formula & space group & case & functional & result & experiment \\
\hline
potassium iron(II) fluoride (KFeF3) & #123 & - & MACE-MPA-0 (machine-learned potential) & mean atomic volume 15.0 Å³ per atom & KFeF3 (Pm-3m): volume 13.98 Å³/atom (diffraction) \\
Ba2InSbSe5 & #36 & -1.5% equibiaxial strain in (001) & DFT-LDA & harmonic mean of the directional hole effective masses 0.567 m_e; strain energy 2.586 meV atom⁻¹; average of the two in-plane principal stresses (tension taken as positive) -0.947 GPa & - \\